Calculated properties

With DFT (PBEsol), we obtain for Bi2NiRuTi2 [I-42d, No. 122] (+1.6% (001) biaxial strain) a cell volume per atom of 19.3 Å³/atom.
With DFT-LDA, we obtain for GaCuLa [P6_3/mmc, No. 194] a cell volume per atom of 20.5 Å³/atom.
Calculations on MoTa7 [R-3m, No. 166] (uniaxial [1-100] strain of +2.4%) with r2SCAN meta-GGA yield a cell volume per atom of 17.9 Å³/atom.
Measurements on unstrained PuGe2 (I41/amd) find a volume of 19.36 Å³/atom (diffraction). With MACE-MPA-0 (machine-learned potential), we obtain for PuGe2 [C2/c] (+2.25% uniaxial strain along [001]) a cell volume per atom of 21.8 Å³/atom.
Calculations on ZnSnP2 [Aem2] with PET-OMat-S (machine-learned potential) yield a cell volume per atom of 23.3 Å³/atom.
Calculations on NiRb3O2 [P4_2/mnm, No. 136] (uniaxial [110] strain of +1.5%) with DFT (PBEsol) yield a cell volume per atom of 23.6 Å³/atom.
With DFT (PBEsol), we obtain for GaNi6Fe5 [C2/m, No. 12] a cell volume per atom of 10.9 Å³/atom.
With r2SCAN meta-GGA, we obtain for NbVCN [C2/m, No. 12] (at a pressure of 6 GPa) a cell volume per atom of 9.9 Å³/atom.
In experiments on Mn4N (Pm-3m), the volume is 11.57 Å³/atom (diffraction). Calculations on Mn4N [Pm-3m] with DFT-LDA yield a cell volume per atom of 9.7 Å³/atom.
As measured, unstrained Ca2GeO4 (Pnma) has a volume of 14.46 Å³/atom (295 K, diffraction). With r2SCAN meta-GGA, we obtain for K2NiF4-type Ca2GeO4 [I4/mmm] (+1.5% biaxial strain in the (100) plane) a cell volume per atom of 12.0 Å³/atom.
In experiments on GaAgS2 (I-42d), the volume is 21.15 Å³/atom (diffraction). With r2SCAN meta-GGA, we obtain for GaAgS2 [P3m1, No. 156] a cell volume per atom of 18.9 Å³/atom.
With DFT (PBEsol), we obtain for PdMg2H4 [I4/mmm, No. 139] a cell volume per atom of 8.9 Å³/atom.
Experimentally, unstrained CdS (P63mc) has a volume of 25.12 Å³/atom (diffraction). With r2SCAN meta-GGA, we obtain for hexagonal CdS (uniaxial [1-100] strain of +1%) a cell volume per atom of 25.5 Å³/atom.
Experimentally, unstrained TaInO4 (P2/c) has a volume of 11.98 Å³/atom (diffraction). With r2SCAN meta-GGA, we obtain for wolframite TaInO4 [P2/c, No. 13] (-2% (010) biaxial strain) a cell volume per atom of 11.9 Å³/atom.
Calculations on SnIn2La6Ge [F222, No. 22] with HSE12 yield a cell volume per atom of 31.4 Å³/atom.
Calculations on Ni12Zr2Si7 [P-3, No. 147] with HSE06 hybrid DFT yield a cell volume per atom of 12.1 Å³/atom.